{"formula": "trigonal Si₃C", "sg": "P3m1", "case": "neutral interstitial H, supercell of 36 atoms", "xc": "PBEsol", "density of states within about 0.4 eV of the Fermi level [states/eV per atom]": 0.198}
{"formula": "2H-WSSe", "case": "nanosheet, 1-layer", "xc": "PBE+D3(BJ)", "theoretical band gap [eV]": 1.8, "lab value": "WSSe (P3m1): optical gap 1.89 eV (film, 1 layer, 4 K, reflectance contrast and photoluminescence)"}
{"formula": "rhombohedral NiPtF₆", "sg": "R3̄", "case": "neutral Pt vacancy, supercell of 32 atoms", "xc": "PBEsol", "net spin moment of the cell [μB]": 6, "largest spin moment on one atom [μB]": 1.636}
{"formula": "Sr₂MnO₄", "case": "(001)-oriented film, roughly 12 angstroms thick", "xc": "PBE", "remark": "not the ground state; doubtful", "work function [eV]": 3.3}